Computed values

HSE06+BSE run on CaPAsO6 in P312, trigonal finished: lowest direct exciton binding energy = 1.414 eV, lowest bright exciton energy = 5.361 eV, index of refraction at 589 nm (excitons included) = 1.812
MACE-MPA-0 (machine-learned potential) run on Mg2Cd2S3Se in Pmm2 finished: volume per atom = 25.6 Å³/atom
r2SCAN run on Fe3MnTe4 in P-42m, tetragonal finished: density of states N(E) averaged over approximately EF ± 0.2 eV = 0.672 states/eV per atom, spin polarization near the Fermi level = 17.43 %, max. atomic spin moment ms = 3.952 μ_B
LMBJ run on ordered MgS0.4Se0.2Te0.4 in C2/m, monoclinic finished: mh* (harmonic average over directions) = 0.477 m_e
rVV10 run on Sn2Se3 in R-3m, rhombohedral finished: ρ = 5.636 g/cm^3, ⟨dNN⟩ = 2.789 Å, lattice parameter a = 4.004 Å, length of lattice vector c = 60.39 Å, mean first-shell distance ⟨R⟩ for the Se site = 2.984 Å
PBEsol run on NiAlF6 in R-3 (remark: doubtful) finished: enthalpy of formation = -2.49 eV per atom
r2SCAN run on GaCo2Nb2Sb in I-42d, tetragonal finished: enthalpy of formation = -0.41 eV per atom
evGW0@r2SCAN run on Al4B2N2As3P in P1, triclinic, external pressure of 5 GPa finished: E_onset (α = 10 μm⁻¹) = 3.283 eV, R at 589 nm = 25.60 %, optical constant n at 589 nm = 3.047, imaginary refractive index (589 nm) = 0.053, optical constant n at 193 nm = 2.813, imaginary refractive index (193 nm) = 2.629
LDA run on La2Ir4GaSi3 in P-4m2 finished: volume per atom = 17.3 Å³/atom
PET-MAD-S 1.6 (machine-learned potential) run on Ti3Ru2Cu in P4/mmm, +0.8% uniaxial strain along [001] finished: elastic strain energy = 0.359 meV per atom, stress along the uniaxial loading direction (positive for tension) = 1.035 GPa
PBEsol+SOC run on Fe3Ni in Cmmm finished: magnetic moment per atom = 2.01 μB per atom
HSE06 run on In6AsP5 in P31m, +3% shear strain between [11-20] and [1-100] finished: theoretical Eg (direct) = 1.188 eV, elastic strain energy = 2.500 meV per atom, shearing stress = 1.025 GPa
PET-OMat-S (machine-learned potential) run on Mo2W6V3 in C2/m, monoclinic finished: compression modulus = 258 GPa
r2SCAN run on Pt2Pd2Si in Cmmm, orthorhombic finished: ρ = 13.65 g/cm^3, ⟨dNN⟩ = 2.428 Å, lattice parameter a = 3.891 Å, cell length b = 9.982 Å, length of lattice vector c = 3.952 Å, average Pt-site bond length (11 nearest neighbors) = 2.759 Å
evGW0@r2SCAN run on C16H2Br2F10N4 in P-1, triclinic finished: theoretical Eg (direct) = 4.888 eV
rev-vdW-DF2 run on SnHf2S4Se2 in P-3m1, trigonal finished: mh* (harmonic average over directions) = 0.569 m_e
PBEsol run on Bi5SnBa2 in I4mm, tetragonal finished: enthalpy of formation = -0.53 eV per atom
r2SCAN+D3(BJ) run on SnHfS4 in P-3m1, trigonal, lattice fixed to that of HfTiS4 (remark: doubtful) finished: mh* (harmonic average over directions) = 1.955 m_e
vdW-DF-cx run on Zn2Ta in Fd-3m, cubic finished: density of states N(E) averaged over approximately EF ± 0.2 eV = 0.393 states/eV per atom
vdW-DF3-opt2 run on CuCsAs in C2/m, monoclinic finished: density of states N(E) averaged over approximately EF ± 0.2 eV = 0.676 states/eV per atom
PBEsol run on Sc2YTe3 in P-3m1, trigonal finished: density of states N(E) averaged over approximately EF ± 0.2 eV = 0.665 states/eV per atom
HSE06 run on Ni4Pt3Co in C2/m, monoclinic finished: theoretical electronic band gap = 0.00 eV
r2SCAN+rVV10 run on W2Hf3Se9Te in P3m1, trigonal finished: ρ = 8.121 g/cm^3, ⟨dNN⟩ = 2.628 Å, lattice parameter a = 3.628 Å, length of lattice vector c = 31.24 Å, average W-site bond length (6 nearest neighbors) = 2.624 Å
PET-OMAD-S (machine-learned potential) run on GaV2Si in P6_3/mmc, hexagonal finished: softest optical mode frequency at q = 0 (negative if unstable) = 119.6 cm-1
OFR2 run on L12 GaFe3, +1% axial strain in the [110] direction finished: volume per atom = 11.7 Å³/atom [measured: unstrained GaFe3 (Pm-3m): volume 12.67 Å³/atom (diffraction)]
HSE06+D3(BJ) run on YOI in P4/nmm, tetragonal finished: theoretical electronic band gap = 4.41 eV
r2SCAN run on Al2PtZr6 in P-62m, hexagonal finished: enthalpy of formation = -0.55 eV per atom
WC run on Hg3Pb4S6Se in R3m, rhombohedral finished: CBM effective mass = 0.13 m_e
PBEsol run on TaTi5SiC3 in P3m1, trigonal finished: volume per atom = 13.2 Å³/atom
BEEF-vdW run on NaSrGeNbO6 in F-43m, cubic finished: CBM effective mass = 1.28 m_e
MS2 run on GeSe2 in P63/mmc (remark: doubtful: it includes the strain energy of another functional's geometry) finished: total-energy difference E − E_P41212 = 307.4 meV per atom
LDA run on ordered Ga1.5Al0.5NAs in Pm, monoclinic, lattice fixed to that of Ga3AlN2P2 finished: density of states N(E) averaged over approximately EF ± 0.2 eV = 0.042 states/eV per atom